{"formula": "Cd5Zr2S4Cl10", "sg": "P-3m1", "xc": "HSE06+D3", "calculated electronic band gap [eV]": 2.3}
{"formula": "SrRh3Ga2", "sg": "P6/mmm", "xc": "DFT-r2SCAN", "calculated electronic band gap [eV]": 0.0}
{"formula": "scandium tellurate", "sg": "P-31m", "xc": "DFT-r2SCAN", "calculated electronic band gap [eV]": 2.6}
{"formula": "zinc-blende strontium oxide", "experiment": "SrO (Fm-3m): band gap 5.8 eV", "xc": "DFT-HSE06", "calculated electronic band gap [eV]": 3.9}
{"formula": "CaSnN2", "sg": "P63/mmc", "experiment": "CaSnN2 (R-3m): band gap 2.3 eV (UV-vis diffuse reflectance)", "xc": "DFT-HSE06", "calculated electronic band gap [eV]": 2.7}
{"formula": "cadmium pertechnetate", "sg": "P-3m1", "xc": "DFT-HSE06", "calculated electronic band gap [eV]": 4.9}
{"formula": "SbBO3", "sg": "Pc", "xc": "DFT-HSE06", "calculated electronic band gap [eV]": 4.6}
{"formula": "KLiPdSb2", "sg": "Cmcm", "xc": "DFT-HSE06", "calculated electronic band gap [eV]": 0.6}
{"formula": "CaLaTc4Si4", "sg": "P4/mmm", "xc": "DFT-r2SCAN", "calculated electronic band gap [eV]": 0.0}
{"formula": "CeRhGeN", "sg": "P4/nmm", "xc": "DFT-r2SCAN", "calculated electronic band gap [eV]": 0.0}
{"formula": "AgCrTe2", "sg": "R3m", "xc": "DFT-HSE06", "calculated electronic band gap [eV]": 0.5}
{"formula": "SrNb2O6", "sg": "C2/m", "experiment": "SrNb2O6 (P21/c): band gap 4.18 eV (powder, UV-vis diffuse reflectance absorption edge)", "xc": "DFT-HSE06", "calculated electronic band gap [eV]": 5.2}
{"formula": "Ba2H3Cl", "sg": "P-3m1", "xc": "DFT-HSE06", "calculated electronic band gap [eV]": 3.0}
{"formula": "SrBeSiO4", "sg": "I-4", "xc": "DD-RSH-CAM with spin-orbit coupling", "calculated electronic band gap [eV]": 9.3}
{"formula": "ScOI", "sg": "Pmmn", "xc": "rev-vdW-DF2", "calculated electronic band gap [eV]": 1.9}
{"formula": "ScBeAsSe", "sg": "P3m1", "xc": "DFT-HSE06", "calculated electronic band gap [eV]": 0.9}